Relaxed structures from a DFT study of Mn on Si's site in ZrSiO4 (I41/amd)

They can include metastable forms and reference structures, such as a clean host or a free molecule. Learned potentials proposed many of the starting structures, and made any amorphous part.

A periodic cell (MnO64Si15Zr16, charge -2, net moment 5 μB), relaxed in HSE06:
96
Lattice="6.6226 -6.6226 5.988 6.6226 6.6226 5.988 -6.6226 -6.6226 5.988" pbc="T T T"
O -1.221 -1.625 2.671
O 1.222 -1.626 2.672
Si 0 -1.644 3.732
Zr 3.269 1.655 3.822
O 3.312 -2.871 4.172
O 3.333 -0.449 4.167
O -0.001 -2.877 4.798
O 0 -0.465 4.846
Zr 0.001 -4.968 5.24
Si 3.312 -1.656 5.24
O -4.502 -4.967 5.633
O 4.503 -4.968 5.633
O -2.09 -4.967 5.681
O 2.091 -4.968 5.682
O 4.551 1.655 5.695
O 2.114 1.655 5.813
O 2.096 -1.655 6.308
O 4.519 -1.635 6.312
Si -3.323 -4.967 6.748
Si 3.324 -4.968 6.748
Zr 0.001 -1.661 6.716
Zr 6.623 -1.699 6.658
Zr 6.623 5.009 6.657
Si 3.362 1.655 6.8
O 6.624 -6.303 6.871
O 6.623 -3.633 6.872
O 0 -6.176 7.138
O 0.001 -3.758 7.138
O 6.624 0.439 7.171
O 6.623 2.871 7.171
O -3.342 -6.189 7.808
O 3.343 -6.189 7.809
O -3.342 -3.746 7.809
O 3.342 -3.745 7.808
O 3.374 0.431 7.861
O 3.374 2.88 7.861
Zr -3.327 -8.263 8.234
Zr 3.327 -8.263 8.233
Si 0 -4.967 8.232
Mn 6.622 -4.969 8.234
Zr 3.327 -1.672 8.233
Si 6.623 1.655 8.236
O -1.224 -8.217 8.606
O 1.225 -8.216 8.607
O -1.224 -1.719 8.607
O 1.225 -1.719 8.606
O 5.401 -1.687 8.66
O 7.845 -1.688 8.659
O -1.216 -4.967 9.296
O 1.217 -4.968 9.297
O 5.414 1.655 9.329
O 7.832 1.656 9.329
O 5.288 -4.966 9.597
O 7.958 -4.967 9.596
Si 0 -8.229 9.668
Si 0 -1.707 9.667
Si 6.623 -1.669 9.72
Zr 3.354 -4.967 9.81
Zr 3.317 1.655 9.751
Zr 9.929 1.655 9.753
O 3.312 -9.493 10.159
O 3.292 -7.072 10.156
O 3.291 -2.863 10.155
O 9.955 -2.863 10.156
O 3.311 -0.441 10.16
O 9.934 -0.441 10.159
O 0 -9.476 10.655
O 0 -0.459 10.655
O 0 -7.04 10.773
O 0.001 -2.896 10.773
O 6.623 -2.847 10.835
O 6.623 -0.436 10.786
Zr 0 -11.59 11.206
Si 3.311 -8.278 11.228
Zr 0 -4.968 11.227
Zr 6.623 -4.967 11.249
Si 3.311 -1.656 11.228
Si 9.935 -1.656 11.228
O 2.072 -4.967 11.683
O 4.509 -4.967 11.801
O 2.104 -8.259 12.3
O 4.526 -8.279 12.297
O 2.105 -1.677 12.301
O 4.527 -1.656 12.296
O 8.72 -1.656 12.297
O 11.142 -1.676 12.3
Zr 6.624 -1.651 12.704
Si 3.261 -4.968 12.788
O 6.623 -6.203 13.172
O 6.623 -3.732 13.172
O 3.249 -6.192 13.849
O 3.249 -3.743 13.85
Zr 3.296 -8.294 14.222
Si 6.623 -4.967 14.222
O 5.387 -4.967 15.271
O 7.859 -4.967 15.272

A periodic cell (MnO64Si15Zr16, charge +3), relaxed in HSE06 with forces of up to 0.26 eV/Å left:
96
Lattice="6.6226 -6.6226 5.988 6.6226 6.6226 5.988 -6.6226 -6.6226 5.988" pbc="T T T"
O -1.211 -1.651 2.659
O 1.211 -1.649 2.659
Si 0 -1.642 3.745
Zr 3.424 1.655 3.741
O 3.317 -2.872 4.164
O 3.316 -0.431 4.164
O 0.001 -2.856 4.824
O -0.001 -0.397 4.795
Zr 0.001 -4.967 5.24
Si 3.315 -1.653 5.24
O 2.104 1.655 5.634
O -4.571 -4.968 5.686
O -2.112 -4.967 5.655
O 2.112 -4.968 5.655
O 4.571 -4.966 5.685
O 4.542 1.655 5.663
O 2.096 -1.65 6.316
O 4.536 -1.653 6.316
Si -3.325 -4.967 6.735
Si 3.325 -4.967 6.735
Zr 0 -1.667 6.736
Zr 6.623 -1.543 6.739
Si 3.311 1.655 6.731
Zr 6.623 4.854 6.739
O 0 -6.184 7.149
O 0.001 -3.751 7.148
O 6.62 -6.199 7.201
O 6.625 -3.735 7.204
O 6.622 0.458 7.16
O 6.623 2.853 7.161
O -3.315 -6.179 7.82
O 3.318 -6.179 7.82
O -3.318 -3.757 7.821
O 3.317 -3.757 7.821
O 3.31 0.442 7.809
O 3.31 2.869 7.808
Zr -3.31 -8.28 8.235
Zr 3.311 -8.28 8.234
Si 0 -4.967 8.211
Mn 6.623 -4.968 8.234
Zr 3.31 -1.655 8.234
Si 6.623 1.655 8.256
O 5.412 -1.662 8.647
O 7.834 -1.66 8.648
O -1.213 -8.281 8.659
O 1.214 -8.28 8.659
O -1.213 -1.655 8.659
O 1.214 -1.655 8.659
O -1.197 -4.967 9.307
O 1.198 -4.968 9.307
O 5.391 -4.967 9.266
O 7.855 -4.973 9.266
O 5.407 1.655 9.319
O 7.839 1.655 9.319
Si 0 -8.28 9.737
Zr 3.199 -4.968 9.729
Si 0.001 -1.655 9.737
Si 6.623 -1.67 9.733
Zr 3.322 1.656 9.731
Zr 9.924 1.656 9.731
O 3.306 -9.495 10.152
O 3.308 -7.054 10.152
O 3.308 -2.881 10.152
O 9.938 -2.881 10.152
O 3.306 -0.44 10.152
O 9.941 -0.44 10.152
O 0 -9.486 10.834
O 0 -7.048 10.805
O 0 -2.887 10.805
O 6.624 -2.917 10.781
O 6.622 -0.457 10.813
O 0 -0.449 10.834
Zr 0 -11.59 11.131
Si 3.308 -8.275 11.228
Zr 0 -4.967 11.228
Si 3.308 -1.66 11.227
Si 9.938 -1.659 11.228
Zr 6.623 -4.968 11.325
O 4.519 -4.967 11.622
O 2.081 -4.968 11.651
O 2.087 -8.275 12.303
O 4.528 -8.274 12.304
O 2.087 -1.659 12.303
O 4.528 -1.662 12.303
O 8.718 -1.662 12.303
O 11.159 -1.66 12.303
Si 3.312 -4.967 12.719
Zr 6.623 -1.646 12.725
O 6.623 -6.177 13.147
O 6.623 -3.758 13.146
O 3.313 -6.181 13.797
O 3.313 -3.753 13.796
Zr 3.313 -8.277 14.222
Si 6.623 -4.967 14.222
O 5.413 -4.967 15.298
O 7.833 -4.967 15.298

A periodic cell (MnO64Si15Zr16, charge +3), relaxed in DD-RSH-CAM with forces of up to 0.22 eV/Å left:
96
Lattice="6.6226 -6.6226 5.988 6.6226 6.6226 5.988 -6.6226 -6.6226 5.988" pbc="T T T"
O -1.199 -1.641 2.649
O 1.199 -1.639 2.649
Si 0 -1.632 3.742
Zr 3.469 1.656 3.745
O 3.32 -2.867 4.163
O 3.317 -0.437 4.164
O 0.001 -2.829 4.828
O -0.001 -0.359 4.757
Zr -0.001 -4.968 5.236
Si 3.314 -1.654 5.24
O 2.108 1.655 5.622
O -4.608 -4.968 5.724
O -2.139 -4.967 5.652
O 2.139 -4.968 5.651
O 4.608 -4.966 5.723
O 4.539 1.656 5.662
O 4.53 -1.652 6.315
O 2.101 -1.647 6.317
Si -3.336 -4.968 6.739
Si 3.336 -4.967 6.738
Zr 0 -1.685 6.742
Zr 6.624 -1.496 6.736
Si 3.308 1.655 6.726
Zr 6.623 4.808 6.735
O 0 -6.172 7.142
O 0.001 -3.764 7.142
O 6.623 0.473 7.161
O 6.623 2.838 7.161
O 6.617 -6.191 7.282
O 6.628 -3.74 7.289
O -3.325 -6.167 7.831
O 3.327 -6.166 7.831
O -3.328 -3.768 7.831
O 3.326 -3.768 7.831
O 3.311 0.453 7.806
O 3.311 2.858 7.807
Zr -3.302 -8.289 8.233
Zr 3.303 -8.289 8.235
Si 0 -4.968 8.205
Mn 6.623 -4.968 8.234
Zr 3.303 -1.645 8.236
Si 6.623 1.655 8.263
O 5.424 -1.672 8.637
O 7.823 -1.67 8.638
O -1.202 -8.28 8.66
O 1.203 -8.28 8.66
O -1.202 -1.656 8.66
O 1.202 -1.656 8.66
O 5.398 -4.966 9.182
O 7.848 -4.977 9.182
O -1.181 -4.967 9.308
O 1.182 -4.967 9.308
O 5.418 1.655 9.324
O 7.828 1.655 9.325
Si 0 -8.283 9.741
Zr 3.154 -4.967 9.735
Si 0 -1.653 9.74
Si 6.623 -1.681 9.73
Zr 3.342 1.655 9.723
Zr 9.905 1.655 9.721
O 3.303 -9.49 10.151
O 3.307 -7.059 10.152
O 3.306 -2.875 10.153
O 9.939 -2.875 10.152
O 3.303 -0.445 10.151
O 9.944 -0.445 10.152
O 6.624 -2.955 10.742
O 0 -9.482 10.847
O 0 -7.052 10.804
O 0 -2.883 10.804
O 0 -0.453 10.845
O 6.623 -0.484 10.817
Zr 0.001 -11.591 11.05
Si 3.31 -8.276 11.227
Zr 0.001 -4.968 11.231
Si 3.31 -1.658 11.228
Si 9.936 -1.658 11.228
Zr 6.623 -4.967 11.405
O 4.515 -4.968 11.611
O 2.085 -4.967 11.651
O 2.093 -8.274 12.302
O 4.522 -8.271 12.305
O 2.093 -1.66 12.303
O 4.523 -1.665 12.305
O 8.723 -1.664 12.306
O 11.153 -1.661 12.303
Si 3.315 -4.967 12.715
Zr 6.623 -1.628 12.731
O 6.623 -6.173 13.156
O 6.623 -3.762 13.156
O 3.313 -6.17 13.795
O 3.312 -3.765 13.795
Zr 3.32 -8.268 14.221
Si 6.623 -4.967 14.223
O 5.417 -4.967 15.288
O 7.829 -4.967 15.288

A periodic cell (MnO64Si15Zr16, charge +1, net moment 2 μB), relaxed in DD-RSH-CAM with forces of up to 0.24 eV/Å left:
96
Lattice="6.6226 -6.6226 5.988 6.6226 6.6226 5.988 -6.6226 -6.6226 5.988" pbc="T T T"
O -1.204 -1.653 2.66
O 1.205 -1.652 2.662
Si 0 -1.652 3.744
Zr 3.385 1.654 3.748
O 3.314 -2.861 4.164
O 3.32 -0.444 4.164
O 0.001 -2.859 4.821
O 0 -0.433 4.812
Zr -0.001 -4.968 5.238
Si 3.315 -1.653 5.242
O -4.535 -4.968 5.668
O -2.108 -4.967 5.66
O 2.11 -4.968 5.658
O 4.535 -4.967 5.666
O 2.111 1.655 5.654
O 4.532 1.655 5.665
O 2.104 -1.654 6.316
O 4.527 -1.648 6.317
Si -3.316 -4.968 6.736
Si 3.317 -4.967 6.735
Zr -0.002 -1.662 6.735
Zr 6.624 -1.582 6.73
Si 3.313 1.655 6.738
Zr 6.625 4.893 6.731
O 6.621 -6.194 7.13
O 6.624 -3.741 7.132
O 0.001 -6.175 7.153
O 0.001 -3.76 7.152
O 6.622 0.458 7.16
O 6.623 2.853 7.16
O -3.314 -6.172 7.819
O 3.316 -6.171 7.818
O -3.316 -3.763 7.819
O 3.315 -3.764 7.819
O 3.316 0.449 7.815
O 3.316 2.861 7.815
Zr -3.308 -8.283 8.229
Zr 3.309 -8.283 8.238
Si 0 -4.967 8.22
Mn 6.623 -4.968 8.233
Zr 3.308 -1.652 8.234
Si 6.623 1.656 8.249
O 5.419 -1.66 8.649
O 7.828 -1.66 8.65
O -1.206 -8.274 8.654
O 1.207 -8.274 8.652
O -1.207 -1.662 8.653
O 1.207 -1.661 8.653
O -1.198 -4.967 9.308
O 1.2 -4.967 9.307
O 5.397 -4.967 9.336
O 7.849 -4.97 9.337
O 5.414 1.655 9.315
O 7.832 1.655 9.316
Si 0.001 -8.277 9.729
Zr 3.239 -4.968 9.74
Si 0 -1.659 9.729
Si 6.623 -1.661 9.733
Zr 3.319 1.655 9.735
Zr 9.927 1.656 9.729
O 3.309 -9.486 10.152
O 3.303 -7.064 10.152
O 3.304 -2.869 10.151
O 9.942 -2.87 10.151
O 3.31 -0.45 10.152
O 9.937 -0.45 10.152
O 0 -9.479 10.813
O 0 -7.058 10.803
O 0 -2.876 10.803
O 6.625 -2.881 10.799
O -0.001 -0.456 10.813
O 6.624 -0.454 10.809
Zr 0.002 -11.591 11.162
Si 3.308 -8.276 11.227
Zr 0.002 -4.967 11.227
Si 3.309 -1.659 11.228
Si 9.937 -1.659 11.228
Zr 6.621 -4.969 11.295
O 4.513 -4.967 11.643
O 2.091 -4.967 11.654
O 2.097 -8.271 12.303
O 4.518 -8.277 12.303
O 2.097 -1.664 12.303
O 4.52 -1.658 12.303
O 8.728 -1.658 12.305
O 11.148 -1.665 12.305
Si 3.31 -4.967 12.727
Zr 6.621 -1.649 12.722
O 6.624 -6.172 13.146
O 6.624 -3.762 13.146
O 3.307 -6.174 13.802
O 3.307 -3.76 13.803
Zr 3.316 -8.274 14.219
Si 6.623 -4.967 14.221
O 5.419 -4.967 15.298
O 7.827 -4.967 15.297

A periodic cell (MnO64Si15Zr16, net moment 3 μB), relaxed in DD-RSH-CAM with forces of up to 0.18 eV/Å left:
96
Lattice="6.6226 -6.6226 5.988 6.6226 6.6226 5.988 -6.6226 -6.6226 5.988" pbc="T T T"
O -1.204 -1.628 2.66
O 1.205 -1.628 2.661
Si 0 -1.65 3.741
Zr 3.326 1.655 3.773
O 3.308 -2.859 4.162
O 3.318 -0.444 4.168
O 0 -2.869 4.808
O 0 -0.46 4.838
Zr 0 -4.967 5.239
Si 3.314 -1.654 5.24
O -4.507 -4.968 5.642
O 4.507 -4.968 5.641
O -2.099 -4.967 5.672
O 2.099 -4.968 5.672
O 2.121 1.655 5.707
O 4.535 1.655 5.671
O 2.108 -1.659 6.318
O 4.524 -1.65 6.312
Si -3.317 -4.968 6.738
Si 3.318 -4.967 6.738
Zr 0 -1.664 6.729
Zr 6.623 -1.641 6.706
Zr 6.623 4.952 6.707
Si 3.333 1.655 6.759
O 6.623 -6.182 7.007
O 6.623 -3.752 7.007
O 0 -6.173 7.151
O 0.001 -3.762 7.151
O 6.623 0.447 7.163
O 6.623 2.864 7.163
O -3.339 -6.172 7.819
O 3.34 -6.172 7.819
O -3.339 -3.763 7.82
O 3.34 -3.763 7.819
O 3.338 0.444 7.829
O 3.338 2.867 7.829
Zr -3.314 -8.275 8.233
Zr 3.315 -8.276 8.235
Si 0 -4.967 8.228
Mn 6.623 -4.967 8.233
Zr 3.315 -1.659 8.234
Si 6.623 1.655 8.24
O -1.211 -8.252 8.639
O 1.212 -8.252 8.638
O -1.211 -1.683 8.639
O 1.212 -1.683 8.639
O 5.418 -1.684 8.648
O 7.827 -1.684 8.648
O -1.208 -4.967 9.305
O 1.209 -4.967 9.305
O 5.417 1.655 9.317
O 7.829 1.655 9.317
O 5.408 -4.968 9.461
O 7.838 -4.968 9.461
Si 0.001 -8.257 9.708
Si 0 -1.677 9.708
Si 6.623 -1.662 9.73
Zr 3.32 1.655 9.739
Zr 9.927 1.655 9.737
Zr 3.297 -4.967 9.762
O 3.315 -9.482 10.15
O 3.306 -7.066 10.156
O 3.306 -2.869 10.156
O 9.94 -2.869 10.156
O 3.315 -0.453 10.15
O 9.931 -0.453 10.15
O 0 -9.47 10.761
O 0 -7.056 10.797
O 0 -2.879 10.797
O 6.623 -2.852 10.826
O 0 -0.465 10.761
O 6.623 -0.444 10.796
Zr 0.001 -11.59 11.176
Si 3.31 -8.277 11.228
Zr 0.001 -4.968 11.228
Si 3.31 -1.658 11.228
Si 9.936 -1.658 11.228
Zr 6.623 -4.968 11.28
O 2.089 -4.968 11.659
O 4.503 -4.967 11.695
O 2.099 -8.273 12.299
O 4.515 -8.282 12.305
O 2.099 -1.662 12.299
O 4.515 -1.653 12.305
O 8.731 -1.652 12.306
O 11.147 -1.662 12.299
Si 3.29 -4.967 12.748
Zr 6.623 -1.649 12.717
O 6.623 -6.183 13.158
O 6.623 -3.752 13.158
O 3.285 -6.179 13.817
O 3.285 -3.756 13.817
Zr 3.308 -8.282 14.221
Si 6.623 -4.967 14.222
O 5.408 -4.967 15.286
O 7.838 -4.967 15.285

A periodic cell (MnO64Si15Zr16, charge -1, net moment 4 μB), relaxed in DD-RSH-CAM with forces of up to 0.13 eV/Å left:
96
Lattice="6.6226 -6.6226 5.988 6.6226 6.6226 5.988 -6.6226 -6.6226 5.988" pbc="T T T"
O -1.191 -1.599 2.648
O 1.226 -1.642 2.683
Si 0.004 -1.651 3.738
Zr 3.28 1.636 3.798
O 3.319 -2.875 4.178
O 3.338 -0.462 4.162
O -0.006 -2.874 4.801
O -0.046 -0.474 4.847
Zr 0 -4.967 5.239
Si 3.308 -1.659 5.24
O 4.493 -5.014 5.632
O -4.493 -4.92 5.633
O -2.093 -4.961 5.679
O 2.094 -4.974 5.678
O 4.537 1.65 5.681
O 2.124 1.673 5.754
O 2.093 -1.649 6.302
O 4.506 -1.629 6.318
Si -3.317 -4.971 6.742
Si 3.317 -4.964 6.741
Zr -0.012 -1.664 6.723
Zr 6.605 -1.687 6.682
Zr 6.642 4.998 6.681
Si 3.348 1.663 6.779
O 6.794 -6.233 6.935
O 6.452 -3.702 6.935
O 0.003 -6.172 7.148
O -0.002 -3.763 7.147
O 6.618 0.444 7.165
O 6.627 2.866 7.165
O -3.326 -6.193 7.797
O 3.369 -6.159 7.832
O -3.369 -3.776 7.832
O 3.326 -3.742 7.796
O 3.342 0.451 7.847
O 3.361 2.879 7.842
Zr -3.311 -8.279 8.233
Zr 3.33 -8.261 8.235
Si 0 -4.967 8.234
Mn 6.623 -4.968 8.233
Zr 3.311 -1.655 8.235
Si 6.623 1.655 8.234
O -1.204 -8.248 8.621
O 1.224 -8.229 8.625
O -1.224 -1.706 8.626
O 1.204 -1.687 8.621
O 7.815 -1.714 8.636
O 5.397 -1.671 8.671
O -1.211 -4.972 9.303
O 1.211 -4.963 9.303
O 5.418 1.658 9.32
O 7.828 1.653 9.32
O 7.888 -5.138 9.533
O 5.357 -4.797 9.532
Si 0.009 -8.243 9.689
Si -0.008 -1.692 9.689
Si 6.619 -1.662 9.726
Zr 9.927 1.644 9.743
Zr 3.319 1.667 9.745
Zr 3.343 -4.949 9.787
O 3.328 -9.469 10.141
O 3.285 -2.851 10.15
O 9.918 -0.466 10.141
O 3.317 -7.06 10.164
O 9.929 -2.875 10.164
O 3.304 -0.437 10.166
O 0.019 -9.467 10.713
O -0.018 -0.468 10.713
O -0.005 -7.054 10.786
O 0.006 -2.881 10.786
O 6.67 -2.838 10.835
O 6.63 -0.439 10.789
Zr 0.001 -11.59 11.193
Si 3.307 -8.274 11.227
Zr 0.001 -4.968 11.228
Si 3.315 -1.653 11.228
Si 9.939 -1.661 11.228
Zr 6.623 -4.967 11.263
O 2.087 -4.962 11.67
O 4.5 -4.986 11.743
O 2.093 -8.284 12.292
O 4.502 -8.295 12.314
O 2.117 -1.683 12.306
O 4.531 -1.663 12.289
O 11.153 -1.651 12.292
O 8.744 -1.64 12.314
Zr 6.634 -1.649 12.711
Si 3.276 -4.976 12.767
O 6.621 -6.189 13.165
O 6.626 -3.746 13.165
O 3.262 -6.192 13.83
O 3.281 -3.763 13.835
Zr 3.293 -8.297 14.221
Si 6.623 -4.967 14.222
O 5.402 -4.97 15.279
O 7.844 -4.965 15.279

A periodic cell (MnO64Si15Zr16, charge -2, net moment 5 μB), relaxed in DD-RSH-CAM with forces of up to 0.16 eV/Å left:
96
Lattice="6.6226 -6.6226 5.988 6.6226 6.6226 5.988 -6.6226 -6.6226 5.988" pbc="T T T"
O -1.215 -1.622 2.674
O 1.215 -1.622 2.674
Si 0 -1.644 3.732
Zr 3.263 1.655 3.834
O 3.311 -2.862 4.172
O 3.332 -0.456 4.169
O 0 -2.871 4.797
O 0 -0.476 4.849
Zr 0.001 -4.967 5.24
Si 3.312 -1.656 5.24
O -4.491 -4.967 5.63
O 4.492 -4.968 5.63
O -2.096 -4.968 5.683
O 2.097 -4.968 5.683
O 4.547 1.655 5.699
O 2.128 1.655 5.821
O 2.105 -1.657 6.307
O 4.513 -1.635 6.31
Zr 6.623 -1.705 6.646
Zr 6.623 5.015 6.646
Si -3.323 -4.968 6.747
Si 3.324 -4.967 6.747
Zr 0 -1.66 6.716
Si 3.366 1.655 6.806
O 6.624 -6.302 6.851
O 6.623 -3.633 6.852
O 0 -6.169 7.138
O 0 -3.766 7.137
O 6.623 0.446 7.173
O 6.623 2.864 7.172
O -3.345 -6.183 7.806
O 3.346 -6.182 7.806
O -3.345 -3.753 7.806
O 3.346 -3.752 7.806
O 3.379 0.438 7.866
O 3.379 2.872 7.865
Zr -3.329 -8.261 8.233
Zr 3.329 -8.261 8.234
Si 0.001 -4.967 8.232
Mn 6.623 -4.968 8.234
Zr 3.329 -1.674 8.233
Si 6.623 1.655 8.236
O -1.217 -8.211 8.602
O 1.218 -8.211 8.602
O -1.217 -1.724 8.602
O 1.217 -1.724 8.602
O 5.408 -1.691 8.662
O 7.838 -1.691 8.662
O -1.209 -4.967 9.295
O 1.21 -4.967 9.295
O 5.421 1.655 9.33
O 7.825 1.655 9.33
O 5.288 -4.967 9.616
O 7.958 -4.967 9.616
Si 0 -8.224 9.662
Si 0 -1.711 9.662
Si 6.623 -1.668 9.721
Zr 3.361 -4.967 9.822
Zr 3.316 1.655 9.752
Zr 9.93 1.656 9.752
O 3.313 -9.485 10.16
O 3.291 -7.078 10.158
O 3.291 -2.857 10.157
O 9.955 -2.857 10.158
O 3.312 -0.45 10.16
O 9.933 -0.45 10.16
O 0.001 -9.462 10.647
O 0 -0.473 10.646
O 0 -7.043 10.769
O 0 -2.891 10.769
O 6.623 -2.836 10.838
O 6.623 -0.441 10.785
Zr 0 -11.59 11.202
Si 3.311 -8.278 11.228
Zr 0 -4.967 11.227
Si 3.311 -1.657 11.228
Si 9.935 -1.657 11.228
Zr 6.623 -4.968 11.254
O 2.076 -4.968 11.687
O 4.495 -4.968 11.809
O 2.111 -8.258 12.298
O 4.518 -8.28 12.296
O 2.11 -1.677 12.298
O 4.518 -1.655 12.296
O 8.728 -1.655 12.296
O 11.135 -1.676 12.298
Zr 6.623 -1.652 12.703
Si 3.257 -4.967 12.794
O 6.623 -6.194 13.171
O 6.623 -3.741 13.171
O 3.244 -6.185 13.853
O 3.244 -3.75 13.854
Zr 3.294 -8.296 14.222
Si 6.623 -4.967 14.222
O 5.397 -4.967 15.273
O 7.849 -4.967 15.273

A periodic cell (MnO64Si15Zr16, charge +3), relaxed in DD-RSH-CAM with forces of up to 0.15 eV/Å left:
96
Lattice="6.6226 -6.6226 5.988 6.6226 6.6226 5.988 -6.6226 -6.6226 5.988" pbc="T T T"
O -1.2 -1.639 2.654
O 1.192 -1.635 2.669
Si -0.011 -1.637 3.758
Zr 3.429 1.664 3.756
O 3.31 -2.866 4.173
O 3.308 -0.452 4.174
O -0.008 -2.846 4.826
O -0.01 -0.408 4.809
Zr 0.004 -4.955 5.243
Si 3.309 -1.66 5.257
O -2.126 -4.981 5.647
O -4.579 -5.004 5.713
O 2.131 -4.98 5.651
O 4.578 -5.007 5.701
O 2.119 1.662 5.653
O 4.54 1.655 5.661
O 2.099 -1.655 6.326
O 4.525 -1.655 6.321
Si -3.32 -4.987 6.739
Si 3.328 -4.978 6.739
Zr -0.013 -1.672 6.747
Zr 6.625 -1.555 6.724
Si 3.322 1.656 6.738
Zr 6.598 4.801 6.729
O 0.003 -6.182 7.144
O 0 -3.768 7.147
O 6.622 -3.731 7.109
O 6.62 -6.168 7.191
O 6.625 0.449 7.161
O 6.625 2.829 7.161
O -3.284 -6.221 7.795
O 3.328 -6.183 7.827
O -3.319 -3.79 7.83
O 3.32 -3.772 7.819
O 3.324 0.452 7.815
O 3.332 2.867 7.814
Si 0 -4.973 8.212
Zr 3.304 -1.657 8.198
Zr -3.345 -8.285 8.322
Zr 3.33 -8.287 8.261
Mn 6.628 -4.826 8.31
Si 6.628 1.636 8.257
O -1.204 -8.27 8.605
O 1.22 -8.267 8.651
O -1.211 -1.656 8.654
O 1.203 -1.657 8.657
O 5.407 -1.674 8.662
O 7.82 -1.675 8.653
O -1.191 -4.977 9.306
O 1.193 -4.984 9.305
O 7.882 -4.953 9.329
O 5.376 -4.926 9.334
O 5.423 1.645 9.323
O 7.839 1.66 9.317
Si -0.016 -8.273 9.707
Zr 3.199 -4.996 9.733
Si -0.007 -1.653 9.732
Si 6.616 -1.659 9.739
Zr 9.924 1.636 9.734
Zr 3.331 1.671 9.723
O 9.95 -0.452 10.146
O 3.261 -0.435 10.146
O 3.307 -9.493 10.158
O 3.312 -7.073 10.157
O 3.247 -2.889 10.153
O 9.964 -2.871 10.152
O -0.013 -9.476 10.79
O -0.014 -7.06 10.788
O 0.002 -2.884 10.8
O 6.631 -2.882 10.814
O 0.004 -0.46 10.832
O 6.63 -0.461 10.828
Zr 0.004 -11.562 11.094
Si 3.139 -1.658 11.146
Si 3.304 -8.283 11.236
Zr 0.004 -4.987 11.217
Si 9.977 -1.659 11.217
Zr 6.631 -4.974 11.343
O 4.512 -4.958 11.633
O 2.088 -4.976 11.652
O 4.511 -1.661 12.188
O 2.089 -8.277 12.305
O 4.51 -8.278 12.316
O 2.071 -1.651 12.325
O 8.775 -1.662 12.309
O 11.175 -1.654 12.305
Si 3.311 -4.957 12.722
Zr 6.775 -1.635 12.729
O 6.623 -6.164 13.149
O 6.626 -3.745 13.145
O 3.302 -6.151 13.812
O 3.336 -3.712 13.76
Zr 3.31 -8.28 14.211
Si 6.623 -4.956 14.215
O 5.415 -4.958 15.285
O 7.832 -4.953 15.284

A periodic cell (MnO64Si15Zr16, charge +3), relaxed in HSE06 with forces of up to 0.23 eV/Å left:
96
Lattice="6.6226 -6.6226 5.988 6.6226 6.6226 5.988 -6.6226 -6.6226 5.988" pbc="T T T"
O -1.213 -1.655 2.663
O 1.203 -1.648 2.674
Si -0.01 -1.644 3.757
Zr 3.435 1.666 3.751
O 3.307 -2.868 4.164
O 3.306 -0.433 4.169
O -0.007 -2.853 4.835
O -0.008 -0.395 4.798
Zr 0.002 -4.955 5.241
Si 3.307 -1.654 5.249
O -2.108 -4.962 5.649
O 2.106 1.663 5.637
O -4.568 -4.965 5.692
O 2.113 -4.978 5.655
O 4.569 -4.971 5.685
O 4.543 1.658 5.665
O 2.09 -1.651 6.321
O 4.53 -1.656 6.318
Si -3.316 -4.968 6.732
Si 3.324 -4.972 6.736
Zr 6.623 -1.544 6.729
Si 3.313 1.656 6.736
Zr 6.598 4.852 6.745
Zr -0.009 -1.669 6.75
O -0.008 -6.194 7.148
O 6.619 -6.207 7.201
O 0.003 -3.757 7.151
O 6.627 -3.738 7.189
O 6.625 0.455 7.16
O 6.626 2.851 7.161
O -3.278 -6.208 7.792
O 3.318 -6.184 7.824
O -3.319 -3.771 7.833
O 3.319 -3.762 7.823
O 3.314 0.444 7.814
O 3.316 2.873 7.812
Si -0.001 -4.974 8.211
Mn 6.629 -4.972 8.231
Zr 3.303 -1.652 8.2
Zr -3.343 -8.272 8.302
Zr 3.326 -8.285 8.252
Si 6.629 1.652 8.256
O -1.213 -8.28 8.622
O 1.221 -8.279 8.661
O -1.214 -1.654 8.659
O 1.218 -1.653 8.665
O 5.398 -1.671 8.654
O 7.825 -1.663 8.651
O -1.196 -4.97 9.31
O 1.197 -4.98 9.306
O 5.392 -4.956 9.26
O 7.869 -4.979 9.258
O 5.415 1.65 9.322
O 7.85 1.668 9.315
Si -0.015 -8.281 9.726
Zr 3.194 -4.996 9.725
Si -0.003 -1.654 9.738
Si 6.613 -1.673 9.735
Zr 9.933 1.647 9.739
Zr 3.327 1.681 9.729
O 9.944 -0.439 10.148
O 3.307 -9.492 10.157
O 3.312 -7.061 10.155
O 3.269 -2.897 10.156
O 9.945 -2.878 10.151
O 3.285 -0.428 10.164
O -0.011 -9.486 10.824
O -0.013 -7.052 10.797
O 0.004 -2.886 10.808
O 6.627 -2.912 10.798
O 6.612 -0.469 10.832
O 0.005 -0.45 10.839
Zr 0.004 -11.588 11.125
Si 3.306 -8.277 11.237
Zr 0.004 -4.974 11.227
Si 3.18 -1.665 11.169
Si 9.962 -1.656 11.219
Zr 6.629 -4.979 11.34
O 4.525 -4.97 11.608
O 2.084 -4.973 11.651
O 4.52 -1.665 12.214
O 2.084 -8.274 12.31
O 4.521 -8.271 12.316
O 2.077 -1.657 12.33
O 8.75 -1.662 12.308
O 11.168 -1.656 12.306
Si 3.323 -4.959 12.709
Zr 6.743 -1.647 12.738
O 6.625 -6.175 13.15
O 6.619 -3.746 13.149
O 3.364 -3.699 13.741
O 3.312 -6.152 13.808
Zr 3.315 -8.268 14.217
Si 6.624 -4.963 14.225
O 5.412 -4.963 15.298
O 7.837 -4.959 15.296
